LiBa2I5 [I4/mcm, No. 140]
functional: r2SCAN+rVV10
calculated VBM–CBM gap: 3.47 eV

BaLa3Ga5Al [Amm2, No. 38]
functional: r²SCAN
calculated VBM–CBM gap: 0.00 eV

ZrPSe [P4/nmm, No. 129]
functional: r2SCAN+rVV10
calculated VBM–CBM gap: 0.00 eV

NdVO4 (neodymium vanadate) [I4_1/amd, No. 141]
functional: PBEsol
remark: 4f levels left out
calculated VBM–CBM gap: 2.97 eV
observed: optical gap 3.72 eV (at room temperature, by reflectance and optical absorption, on a single crystal)

Li2BaGeSe4 [I-42m, No. 121]
functional: HSE06
calculated VBM–CBM gap: 2.27 eV
observed: band gap 2.4 eV (tetragonal)

PbZn2TiO6 [R3, No. 146]
functional: HSE06
calculated VBM–CBM gap: 2.60 eV

BaPoO3 [Pna2_1, No. 33]
functional: r²SCAN
calculated VBM–CBM gap: 1.82 eV

TlHgAsS3 [Cmce, No. 64]
functional: r2SCAN+rVV10
calculated VBM–CBM gap: 1.52 eV

Ag2IBr [I41/amd]
functional: HSE06
calculated VBM–CBM gap: 1.88 eV

RbSiHSe [P2_1/m, No. 11]
functional: r2SCAN+rVV10
calculated VBM–CBM gap: 0.96 eV

SbB3O6 [C2, No. 5]
functional: DD-r2SCANH with spin-orbit coupling
calculated VBM–CBM gap: 6.75 eV

HfBrCl [R3m, No. 160]
functional: HSE06+D3
calculated VBM–CBM gap: 1.28 eV

Ba3In2O5Se [P4/mmm, No. 123]
functional: r²SCAN
calculated VBM–CBM gap: 0.93 eV

BaNb2O6 (barium metaniobate) [Pbam, No. 55]
functional: HSE06
calculated VBM–CBM gap: 4.10 eV
observed: BaNb2O6 (C2221): band gap 3.84 eV (powder, diffuse reflectance)

SiPoO4 [I4_1/amd, No. 141]
functional: HSE06
calculated VBM–CBM gap: 5.13 eV

elpasolite Rb2NaYF6 [Fm-3m]
functional: HSE06
calculated VBM–CBM gap: 8.84 eV

Ba2Pd2Pb [C2/c, No. 15]
functional: r²SCAN
calculated VBM–CBM gap: 0.00 eV

InGe2TaO8 [C2/c]
functional: HSE06
calculated VBM–CBM gap: 5.06 eV

PbBr3 [P2_1/c, No. 14]
functional: HSE06
calculated VBM–CBM gap: 2.64 eV

Rb2CdSiO4 [I-4, No. 82]
functional: HSE06
calculated VBM–CBM gap: 4.38 eV

ThGa [Cmcm]
functional: PBE
calculated VBM–CBM gap: 0.00 eV

Ba2MgH6 [P-3m1, No. 164]
functional: HSE06
calculated VBM–CBM gap: 3.88 eV

LaWN3 (lanthanum tungsten nitride) [Ima2, No. 46]
functional: HSE06
calculated VBM–CBM gap: 1.41 eV
observed: LaWN3 (R3c): band gap 1.2 eV (powder)

scheelite-type hafnium germanate
functional: HSE06
calculated VBM–CBM gap: 6.21 eV